Calculated properties

1. cubic aluminium phosphide: DFT (r2SCAN) net moment 0.0 μB per atom
2. Be3HCO3(OH) (space group P1): DD-r2SCANH computed band gap 8.9 eV
3. Al25Ga6In5N36:Mg: VASP (PBE+U) level above the valence edge 0.4860 eV, log10 of the hole capture coefficient -5.34 cm³/s, luminescence energy 2.79 eV, radiative electron capture coefficient 0.378 10⁻¹³ cm³/s
4. LiAuF6 (lithium hexafluoroaurate) (space group #148): HSE06 with spin-orbit coupling excess of the least direct gap over the band gap by HSE06 with spin-orbit coupling 0.01 eV, narrowing of HSE06's band gap by spin-orbit coupling -0.01 eV
5. In2GaAs3 (space group I-4m2): HSE06+D3 computed least direct gap 0.76 eV, density 5.69 g/cm³, energy above competing phases 21 meV/atom
6. IrB3S3 (space group Cmc21), (100) surface: DFT (r2SCAN) semilocal ionisation energy 5.92 eV, semilocal electron affinity 3.23 eV
7. IrB2 (iridium diboride) (space group #59): r2SCAN+rVV10 density 12.50 g/cm³, cohesive energy 6.84 eV/atom, states at Fermi level 0.26 per eV per atom
8. SbPO4 (antimony(III) phosphate) (space group #11): DFT (r2SCAN) density 4.29 g/cm³, energy above competing phases -71 meV/atom, cohesive energy 4.91 eV/atom [observed: density = 4.45 g/cm³ (X-ray density)]
9. (001) K2Ti2As2H surface (space group #139): r2SCAN+rVV10 work function 2.0 eV
10. (121) LuAu4 surface (space group #87): r2SCAN+rVV10 surface energy 1.4 J/m²
11. KLaBe4N4 (space group #125): hybrid DFT (HSE06) computed least direct gap 3.10 eV
12. BaPtP (space group #14): DFT (r2SCAN) energy of formation -1.2 eV per atom
13. PrPdCu4 (space group #216): BEEF-vdW volume 16 Å³ per atom
14. HgInGaS4 (space group I-4): DFT (r2SCAN) density 4.90 g/cm³, energy above competing phases 18 meV/atom, cohesive energy 3.15 eV/atom
15. theta-tantalum mononitride (space group #187): r2SCAN+rVV10 volume 11 Å³ per atom [observed: volume = 10.78 Å³/atom (diffraction)]
16. W2O5Cl2 (space group #42): hybrid DFT (HSE06) computed band gap 3.2 eV